{"compound": "trigonal Lu2O2Te", "space_group": "P-3m1, #164", "system": "biaxial ε_∥ = +0.5%, (10-10) plane", "method": "DFT-PBEsol", "remark": "without LO-TO splitting", "highest Γ-point phonon frequency [cm-1]": 462}
{"compound": "orthorhombic H5NCl2", "space_group": "Imm2, #44", "system": "at a pressure of 4 GPa", "method": "DD-r²SCANH", "computed band-gap energy [eV]": 9.36}
{"compound": "CsCl-type NiMn", "system": "under uniaxial strain of -0.8% in the [110] direction", "method": "HSEsol", "density of states within about 0.2 eV of the Fermi energy [states/eV per atom]": 0.129, "spin polarization near E_F [%]": 100, "highest spin moment of any atom [Bohr magnetons]": 4.026, "strain-induced change in total energy [meV atom⁻¹]": 0.435, "longitudinal stress in uniaxial tension (+) or compression (−) [GPa]": -1.697}
{"compound": "Mn2B2Si", "space_group": "Cmmm", "system": "-2.4% biaxial strain in the (001) plane", "method": "DFT-HSE06", "computed band-gap energy [eV]": 0.00}
{"compound": "tetragonal Ba4Hf3PbO12", "space_group": "P4/mmm, #123", "method": "AK13", "mean electronic dielectric constant ε_∞": 4.508, "static refractive index n(0) averaged over directions": 2.123}
{"compound": "tetragonal TiPtNiZn", "space_group": "I-4m2, #119", "system": "-2.25% [100] uniaxial strain, lateral dimensions fixed", "method": "WC", "mean Fermi velocity ⟨v_F⟩ [10⁵ m/s]": 1.547}
{"compound": "tetragonal BaBiO2I", "space_group": "I4mm, #107", "system": "sheared by +2.25% between the [100] and [001] axes", "method": "DFT-HSE06", "computed E_g^dir [eV]": 3.120}
{"compound": "BTeF", "space_group": "Amm2", "method": "r²SCAN+D3(BJ)", "directionally averaged hole effective mass (harmonic mean) [m0]": 0.540}
{"compound": "LiAu2SbS4", "space_group": "I-4", "method": "SOGGA11", "E_f [eV per atom]": -0.03}
{"compound": "monoclinic Sn2OBr2", "space_group": "C2/m, #12", "method": "vdW-DF", "remark": "doubtful: it relaxed to a cell whose proportions differ from the given one's by over 8%", "conduction-band effective mass [m0]": 0.75}
{"compound": "β-MoSi2", "space_group": "P6222, #180", "measured": "MoSi2 (I4/mmm): volume = 13.42 Å³/atom (diffraction)", "method": "DFT-HSE06", "mean atomic volume [Å³/atom]": 13.2}
{"compound": "SeOF2", "space_group": "P1", "system": "at 2 GPa", "method": "B3LYP", "computed E_g^dir [eV]": 5.652}
{"compound": "Ru5Al", "space_group": "P-6m2", "method": "HISS+SOC", "density of states within about 0.2 eV of the Fermi energy [states/eV per atom]": 0.505}
{"compound": "monoclinic Ba2Sb2O5", "space_group": "P21/c, #14", "method": "DFT-HSE06", "computed E_g^dir [eV]": 2.743}
{"compound": "rhombohedral LuGaO3", "space_group": "R-3c, #167", "method": "DFT-r2SCAN", "min. optical phonon freq. at Γ (imag. as negative) [cm-1]": -137.6, "mean electronic dielectric constant ε_∞": 4.251, "static refractive index n(0) averaged over directions": 2.062, "birefringence n_∥ − n_⊥ relative to the optic axis": -0.069}
{"compound": "1T-TiTe2", "space_group": "P-3m1", "system": "+1.5% uniaxial strain along [1-100]", "method": "rVV10", "density of states within about 0.2 eV of the Fermi energy [states/eV per atom]": 0.527, "mean Fermi velocity ⟨v_F⟩ [10⁵ m/s]": 3.585, "strain-induced change in total energy [meV atom⁻¹]": 1.104, "longitudinal stress in uniaxial tension (+) or compression (−) [GPa]": 0.909}